DFT results

RhHf (space group #221) | r²SCAN | average volume per atom: 17 Å^3/atom [measured: volume 16.80 Å³/atom (diffraction)]
ZrSiO4 (space group I41/amd) | GGA-PBEsol | ΔE$_f$: -3.2 eV per atom [measured: formation enthalpy -2033.4 kJ/mol (zircon, 298 K)]